PBE0@PBE gives rhombohedral ordered Ge1.5Si1.5N4 in R3, No. 146 (+1.5% uniaxial strain along [0001], other dimensions held) a theoretical minimum direct band gap of 4.975 eV.
GFN1-xTB (tight binding) predicts that zinc-blende gallium(III) nitride in F-43m, No. 216 has a Vickers hardness (empirical model) of 8.220 GPa, an isotropic aggregate V_P of 5.616 km s⁻¹, a polycrystalline transverse sound velocity of 3.180 km s⁻¹ and a Debye temperature (elastic) of 448.7 K. Experiment gives it a Knoop hardness of 1830 kgf/mm² (zincblende). Experiment gives GaN (P63mc) a transverse speed of sound of 4.444 km/s (single crystal, average of measured single-crystal elastic constants). Experiment gives GaN (wurtzite, P63mc) a longitudinal speed of sound of 8 km/s and a Debye temperature of 600 K.
mBJ predicts that rhombohedral GaInO6Sc2 in R3, No. 146 (R3 order with 12% unlike pairs) has a theoretical bandgap of 4.87 eV.
GGA-PBE predicts that BaAg2Pb in R-3m (-2% uniaxial strain along [0001]) (remark: doubtful) has an E(ε) − E(0) of 1.306 meV atom⁻¹.